Calculated properties

* Ba₃Lu₂O₇ in I4/mmm, 12 GPa: DFT-PBEsol lowest optical phonon at the zone centre (negative if imaginary) 60.73 cm⁻¹
* CuPbSeTe in Amm2: optB88-vdW (remark: doubtful: it includes the strain energy of another functional's geometry) formation energy -0.17 eV per atom
* ordered CuAlS₁.₅Te₀.₅ in C2: LDA+SOC electron effective mass 0.20 electron masses
* Zr4PdAu in I422: DFT-r2SCAN lowest optical phonon at the zone centre (negative if imaginary) 97.40 cm⁻¹
* Ba₂SrW₂O₉ in R-3m: r²SCAN+D3(BJ) computed band gap 3.14 eV
* CaBiS₂Br in C2/m, +3% biaxial strain parallel to (010), zero out-of-plane strain: DFT-PBEsol energy relative to the unstrained cell 9.702 meV/atom, mean in-plane stress, positive in tension 1.758 GPa
* BaSrTiTe₄ in P2₁/m: TASK hole mass (harmonic mean over directions) 0.627 m_e
* MgZnSi in P-62m: PET-OMAD-S (machine-learned potential) volume 16.5 Å³ per atom
* RbLaSTe in R3m: vdW-DF3-opt2 formation energy -1.75 eV per atom
* NaAgO in Cmme: MACE-MPA-0 (machine-learned potential) shear modulus (Hill average) 17.91 GPa, Young's modulus (Hill average) 47.26 GPa, Poisson's ratio (Hill average) 0.319, longitudinal speed of sound in a polycrystal 3.679 km/s, transverse speed of sound in a polycrystal 1.895 km/s, elastic Debye temperature 249.2 K
* Cs₂KAl₃Bi₃H₃ in R3: DFT-PBEsol computed band gap 0.63 eV
* AlGa₂B₆ in R-3m: DFT-PBEsol (remark: doubtful) highest zone-centre vibration of the computed cell 923.5 cm⁻¹
* MgTiPtZn in F-43m: SOGGA11 (remark: without LO-TO splitting) highest zone-center phonon 279 cm⁻¹
* ordered La₂Se₁.₅S₀.₅Po in Cm: DFT-PBEsol volume 31.7 Å³ per atom
* ZrPdP in P-62m: PET-OMat-S (machine-learned potential) shear modulus (Hill average) 66.62 GPa, Young's modulus (Hill average) 174.7 GPa, elastic constant C11 229.4 GPa, elastic constant C12 102.2 GPa, elastic constant C13 126.2 GPa, elastic constant C33 217.7 GPa
* Ta₃ZrVN₅ in P3m1: MACE-MPA-0 (machine-learned potential) volume 10.8 Å³ per atom
* ZnBe₄Se₂Te₃ in I-4m2: DFT-PBEsol hole mass (harmonic mean over directions) 0.310 m_e, shear modulus (Hill average) 39.07 GPa, Young's modulus (Hill average) 97.46 GPa, elastic constant C11 123.5 GPa, elastic constant C12 23.53 GPa
* FePt₂Ni in P4/mmm, ε_biax = +1% in the (001) plane: PET-OMat-S (machine-learned potential) energy relative to the unstrained cell 1.934 meV/atom, mean in-plane stress, positive in tension 2.255 GPa
* In₂Al₂N₃Sb in Pm: DFT-PBEsol density of states within about 0.2 eV of the Fermi level 0.186 states/eV per atom
* 3R-tungsten disulphide, 0.5 GPa: r²SCAN+D3(BJ) change in volume -1.079 %
* CdHfN₂ in R-3m: SOGGA hole mass (harmonic mean over directions) 0.481 m_e
* Pt₃Pd in I4/mmm, ε_biax = +1.5% in the (001) plane: rMS-RPBEl volume 15.0 Å³ per atom
* Cd₃PBrI₂ in Pm, +0.75% strain applied along the [010] axis: CHGNet 0.3.0 (machine-learned potential) volume 37.5 Å³ per atom
* NaAg₄Br₅ in I4/mmm: DFT-PBEsol (remark: without LO-TO splitting) highest zone-center phonon 180 cm⁻¹
* TiSe in P63/mmc, -0.5% uniaxial strain along [0001]: DFT-r2SCAN lowest optical phonon at the zone centre (negative if imaginary) 171.3 cm⁻¹
* LiIrS₂ in P-3m1: DFT (LDA) (remark: doubtful) static dielectric constant 16.8
* ordered Cd₀.₅Zn₀.₅S₀.₅Se₀.₅ in P6₃mc, in the unit cell of MgZnSSe: M05-2X computed smallest direct gap 4.800 eV; vs experiment: Cd0.5Zn0.5S0.5Se0.5 (wurtzite, P63mc): band gap 2.43 eV (film, 300 K, optical transmission)
* SrMnRhAs₂ in F222: DFT-r2SCAN bulk modulus 64 GPa
* AgCuAl2S4 in I-42m: DFT-PBEsol elastic constant C33 104.8 GPa, elastic constant C44 35.10 GPa, Poisson's ratio (Hill average) 0.354, longitudinal speed of sound in a polycrystal 5.616 km/s, transverse speed of sound in a polycrystal 2.667 km/s, elastic Debye temperature 333.1 K
* LiSc₂TaO₆ in R3: r²SCAN+D3(BJ) (remark: without LO-TO splitting) highest zone-center phonon 754 cm⁻¹
* BaMn₂Bi₂ in I4/mmm: DFT-HSE06 computed smallest direct gap 0.912 eV, largest spin moment on one atom 4.598 μB; vs experiment: ordered moment 3.83 μB (ThCr2Si2-type, single crystal, for Mn, 4 K, single-crystal neutron diffraction)
* FrYS₂ in P6₃/mmc: DFT-PBEsol elastic Debye temperature 238.5 K